## Pd3Cd7 (#229), on the lattice of Pd3Ga7
DFT-r2SCAN results
calculated E_gap: 0.00 eV

## Sr6AgIn (#139), +1.5% uniaxial strain along [110], other dimensions held
DFT-PBEsol results
calculated E_gap: 0.00 eV

## AlN (Fm-3m)
TASK results
calculated E_gap: 6.61 eV
lab value: AlN (hexagonal): band gap 6.2 eV (300 K, direct)

## Ru2CuAl6 (C2/m), C2/m order
DFT-HSE06 results
calculated E_gap: 0.00 eV

## WIrNi4 (F-43m)
DFT-PBEsol results
calculated E_gap: 0.00 eV

## rubidium calcium trichloride (#127)
rSCAN results
calculated E_gap: 5.74 eV

## Zr2CrHf2Mn (#63), on the lattice of Zr2CrTi2Mn
WC results
calculated E_gap: 0.00 eV

## C6H16Al2Cl4N2 (P-1)
rVV10 results
calculated E_gap: 5.23 eV

## Sr2CrTaO6 (P4/mbm)
PBEsol+DMFT results
remark: not the ground state
calculated E_gap: 1.22 eV

## C4H9NO2Se (#2)
r2SCAN+D3(BJ) results
calculated E_gap: 4.25 eV

## MgCdGe2As4 (P1)
DFT-HSE06 results
calculated E_gap: 0.98 eV

## AuTl (#62)
HISS results
remark: doubtful: it relaxed to a cell whose proportions differ from the given one's by over 8%
calculated E_gap: 0.00 eV
lab value: AuTl (phase not stated): band gap 0 eV (a metal, no gap)

## Te2SeSO8 (Cm), +1% uniaxial strain along [010]
DFT-HSE06 results
calculated E_gap: 4.01 eV

## K4WO5 (#79), +2% biaxial strain in the (110) plane, other dimensions held
Hartree-Fock results
calculated E_gap: 11.82 eV

## NbPtGe (#62)
HSE12s+SOC results
calculated E_gap: 0.00 eV
lab value: band gap 0 eV (metallic, no gap)

## Ag2CuAu3 (P3m1), on the lattice of Ag2CuIn3
vdW-DF results
calculated E_gap: 0.00 eV

## C31H19N3 (#9), -1.5% biaxial strain in the (001) plane, other dimensions held
CAM-B3LYP results
calculated E_gap: 5.95 eV

## BaHfSb2O8 (C2/m), +0.75% biaxial strain in the (001) plane
LMBJ results
calculated E_gap: 4.85 eV

## SrHfTeO6 (#149)
r2SCAN0 results
calculated E_gap: 6.00 eV

## K3Mg2F7 (I4/mmm), -3% biaxial strain in the (001) plane, other dimensions held
DFT-HSE06 results
calculated E_gap: 9.48 eV

## ordered HfTaS2.5Se1.5 (#156), at 6 GPa
r2SCAN+D3(BJ) results
calculated E_gap: 0.00 eV

## caesium diuranate (#12)
vdW-DF2 results
calculated E_gap: 1.55 eV

## Sr3Ca3SeTeS4 (#5)
DFT-HSE06 results
calculated E_gap: 2.91 eV

## MgIn7La4Pt2Li2 (#1), -0.5% biaxial strain in the (001) plane
DFT-PBEsol results
calculated E_gap: 0.00 eV

## Cs3RhClF5 (#8), on the lattice of Rb3RhClF5
Hartree-Fock results
calculated E_gap: 12.99 eV

## C10H8I2N2Pt (#15), at 6 GPa
DFT-r2SCAN results
calculated E_gap: 1.45 eV

## rhombohedral BFO, +5.4% shear strain between [1-100] and [11-20]
PBEsol+DMFT results
calculated E_gap: 2.85 eV

## NaBi2NbSe6 (#12)
DFT-HSE06 results
calculated E_gap: 0.64 eV

## Bi2Se3 (C2/m)
HSE06+D3 results
calculated E_gap: 1.01 eV
lab value: Bi2Se3 (rhombohedral, R-3m): band gap 0.3 eV (single crystal)

## tritin tetraoxide (#14), +1.5% biaxial strain in the (100) plane
DFT-HSE06 results
calculated E_gap: 2.56 eV
lab value: Sn3O4 (P21/c): band gap 2.46 eV (powder, nanostructure, UV-vis diffuse reflectance)

## Pt9AuSn2 (#123)
DFT-HSE06 results
calculated E_gap: 0.00 eV

## V4Rh4As3P (Pm)
HISS results
calculated E_gap: 0.00 eV